Calculated properties

tetragonal Sr2RuNbO6 in I4/m, no. 87, -1.5% biaxial strain in the (001) plane; DFT-PBEsol; net magnetization: 0.10 μB/atom
hexagonal ordered YIn0.5Ga0.5O3 in P-6m2, no. 187, +1% biaxial strain in the (0001) plane; PET-OMAD-S (machine-learned potential); elastic strain energy: 1.756 meV per atom; average of the two in-plane principal stresses (tension taken as positive): 2.098 GPa
fcc Ag; DFT-PBEsol; ν_H: 0.363; longitudinal wave velocity of the polycrystalline aggregate: 3.948 km/s; transverse sound velocity v_t of the polycrystalline aggregate: 1.828 km/s; elastic-constant Debye temperature T_D: 240.1 K; vs measured: Poisson's ratio 0.367 (isotropic), longitudinal speed of sound 3600 m/s (typical value), transverse speed of sound 1590 m/s (from measured elastic properties), Debye temperature 215 K (fcc, 298 K)
romarchite (SnO), -0.8% biaxial strain in the (001) plane; PBE+D3(BJ); lattice parameter a: 3.807 Å; lattice parameter c: 4.773 Å; D_calc: 6.468 g cm⁻³; average nearest-neighbor distance: 2.236 Å; minimum distance from O to its nearest neighbors: 2.236 Å; longest O bond length in the first coordination shell: 2.236 Å; vs measured: unstrained SnO (romarchite, P4/nmm): a = 3.79, c = 4.83 Å; unstrained SnO (tetragonal, PbO (red) type, P4/nmm): density 6.25 g/cm³
rhombohedral CoAg in R-3m, no. 166, spins ferromagnetic; DFT (r2SCAN); net magnetization: 0.92 μB/atom
cubic BaMgFeH6 in F-43m, no. 216; DFT-PBEsol (remark: without LO-TO splitting); highest optical phonon frequency at Γ: 1695 cm⁻¹
trigonal W2ZrC3 in P-3m1, no. 164; DFT-PBE; heat of formation: -0.24 eV/atom
rhombohedral Zr5C2N3 in R-3m, no. 166; revPBE; density of electronic states g(E) within roughly 0.2 eV on either side of the Fermi level: 0.254 states/eV per atom
trigonal GeSi7C7Sn in P3m1, no. 156; DFT-PBEsol; atomic volume: 11.9 Å3/atom
Si2GeSn in Pmma, +0.8% uniaxial strain along [100]; GFN1-xTB (tight binding); atomic volume: 24.9 Å3/atom
rhombohedral ordered Ga0.6Al0.4N in R3m, no. 160, +1.5% biaxial strain in the (0001) plane; hybrid DFT (HSE06); computed energy gap: 3.51 eV; vs measured: Ga0.6Al0.4N (alloy, wurtzite, P63mc): band gap 4.22 eV (film, 295 K, optical transmission)
orthorhombic VCoSi in Pnma, no. 62; DFT-PBE; atomic volume: 12.0 Å3/atom; vs measured: volume 12.23 Å³/atom (293 K, diffraction)
monoclinic SrVFeO4 in Cm, no. 8; PBE+U; computed lowest unoccupied minus highest occupied band energy on the Brillouin-zone sampling grid (can exceed the band gap, 0 if smaller than 0.1 eV): 1.63 eV
MgZnO2 in Cm; DFT (LDA); computed minimum direct energy gap: 2.062 eV; vs measured: MgZnO2 (alloy, P63mc): band gap 4.5 eV (film)
tetragonal Ca2SbF in P4/mmm, no. 123; SevenNet-0 (machine-learned potential); atomic volume: 25.5 Å3/atom
orthorhombic AgCuS in Cmcm, no. 63, -1.2% biaxial strain in the (010) plane; hybrid DFT (HSE06) (remark: doubtful: the step to a band edge, which was taken from another method's bands, may not hold here); computed minimum direct energy gap: 0.921 eV; vs measured: unstrained AgCuS (room-temperature orthorhombic (beta), Cmc21): band gap 1.25 eV (powder, 300 K, diffuse reflectance)
Zn2Ta2O7 in Fd-3m; revPBE; computed energy gap: 1.95 eV
trigonal YLuAl2O6 in P-3m1, no. 164, -2% biaxial strain in the (10-10) plane; MACE-MPA-0 (machine-learned potential); elastic strain energy: 7.839 meV per atom; average of the two in-plane principal stresses (tension taken as positive): -5.387 GPa
trigonal CuAlTe2 in P3m1, no. 156, -2% biaxial strain in the (0001) plane; DFT-PBE; atomic volume: 27.8 Å3/atom
rhombohedral CoPt3Si8 in R-3m, no. 166; PET-OMat-S (machine-learned potential); lowest q = 0 optical phonon frequency ν_opt (minus sign if imaginary): 20.31 cm⁻¹
Sn2Si3C5 in R3m; rev-vdW-DF2; D_calc: 4.757 g cm⁻³; average nearest-neighbor distance: 1.873 Å; lattice parameter a: 3.093 Å; lattice parameter c: 48.24 Å; average first-shell bond length around the Sn site: 2.117 Å
tetragonal MgScS2I in I-4m2, no. 119; PET-MAD-S 1.6 (machine-learned potential); heat of formation: -1.60 eV/atom
CuAu-ordered GaAs0.5P0.5; GW (G₀W₀@PBE); computed energy gap: 1.73 eV; vs measured: GaAs0.5P0.5 (alloy, F-43m): band gap 2.05 eV
triclinic ordered MgSn0.25Ge0.25Si0.5N2 in P1, no. 1; revTPSS (remark: doubtful); m_h* (harmonic average over directions): 1.968 m₀
orthorhombic Fe4CoPdNi2 in Amm2, no. 38, +3% biaxial strain in the (001) plane; PET-OMat-S (machine-learned potential); elastic strain energy: 14.85 meV per atom; average of the two in-plane principal stresses (tension taken as positive): 6.576 GPa
trigonal ordered Cd0.875Zn0.125Se in P3m1, no. 156, +3.6% shear strain between [11-20] and [0001]; HSE06@PBE; computed energy gap: 1.36 eV
monoclinic Y4AsO4Cl in P2/m, no. 10, -1% uniaxial strain along [010]; PW91; computed minimum direct energy gap: 1.216 eV
tetragonal SnCuPF in P4/mmm, no. 123; DFT-PBEsol; bulk elastic modulus: 81 GPa
monoclinic ordered W0.5Mo0.5N in Cc, no. 9; SevenNet-0 (machine-learned potential); bulk elastic modulus: 367 GPa
Sc2GaN3 in Immm, on the lattice of Sc2InN3; DFT-PBE (remark: without LO-TO splitting); highest optical phonon frequency at Γ: 501 cm⁻¹
β-InSe in P63/mmc, +1.5% biaxial strain in the (0001) plane; MACE-MPA-0+D3(BJ) (machine-learned potential); lowest q = 0 optical phonon frequency ν_opt (minus sign if imaginary): 16.98 cm⁻¹
trigonal Sn7Ge3Si2 in P3m1, no. 156, -0.8% uniaxial strain along [1-100]; DFT-PBE; atomic volume: 30.4 Å3/atom